Task: estimate the GGA-PBEsol result for ordered ZnSe0.2Te0.8 in I-4m2.
Answer: hole mass (harmonic mean over directions) 0.192 m_e

Q: What does PBEsol+D3(BJ) give for In2O3 in C2/m (pressurized to 10 GPa)?
A: The electron effective mass is 0.14 electron masses.
Experiment gives In2O3 (Ia-3) at ambient pressure an electron mass of 0.3 m_e (crystalline).

Q: What does r²SCAN give for ordered Si2Se2.5S0.5 in C2/m?
A: The density of states within about 0.2 eV of the Fermi level is 0.234 states/eV per atom.

Q: What does SevenNet-l3i5 (machine-learned potential) give for Pd4OsSc5 in P4/mmm?
A: The bulk modulus is 128 GPa.

Task: estimate the HSE06 result for ScCs2Br5 in P4/mmm (fixed Cs2ScCl5 cell).
Answer: mean distance to the nearest neighbour 2.871 Å and mean distance from the Br site to its first shell of neighbours 2.596 Å

Q: What does BEEF-vdW give for AgTa4 in I4/m?
A: The calculated band gap is 0.00 eV.

Q: What does SevenNet-0 (machine-learned potential) give for Rh in Fm-3m (-1% biaxial strain in the (110) plane)?
A: The energy relative to the unstrained cell is 2.954 meV/atom and the mean in-plane stress, positive in tension is -3.337 GPa.

Task: estimate the r²SCAN+D3(BJ) result for C5H8F4N2O in C2/c (remark: without LO-TO splitting).
Answer: highest zone-center phonon 3116 cm⁻¹

Task: estimate the SevenNet-0 (machine-learned potential) result for ZnCuAgGeTe4 in I-4 (-1% biaxial strain parallel to (001)).
Answer: energy relative to the unstrained cell 0.631 meV/atom and mean in-plane stress, positive in tension -0.334 GPa

Q: What does HSEsol give for AgRaSF in P4/nmm (+3% strain along the [001] axis, no transverse cell relaxation)?
A: The calculated smallest direct gap is 2.043 eV.

Q: What does r²SCAN give for In2CuNi5 in R-3m?
A: The calculated band gap is 0.00 eV.

Q: What does r²SCAN give for ordered PdGe1.5Si0.5 in Aem2?
A: The volume is 16.9 Å³ per atom.

Task: estimate the GAM result for KNaNb2S6 in Cm.
Answer: volume 25.0 Å³ per atom

Task: estimate the HSE06 result for scheelite-type MoSrO4 in I41/a (pressurized to 12 GPa).
Answer: volume 13.0 Å³ per atom
Experimentally, MoSrO4 (I41/a) at ambient pressure has a volume of 14.71 Å³/atom (diffraction).

Q: What does GGA-PBEsol give for Cu3Pt4Mn in Pmmm?
A: The longitudinal speed of sound in a polycrystal is 4.537 km/s, the transverse speed of sound in a polycrystal is 2.242 km/s and the elastic Debye temperature is 315.2 K.

Q: What does r²SCAN give for HfMnIrGe in F-43m?
A: The elastic constant C44 is 85.01 GPa, the Poisson's ratio (Hill average) is 0.319, the longitudinal speed of sound in a polycrystal is 4.918 km/s, the transverse speed of sound in a polycrystal is 2.538 km/s and the elastic Debye temperature is 346.0 K.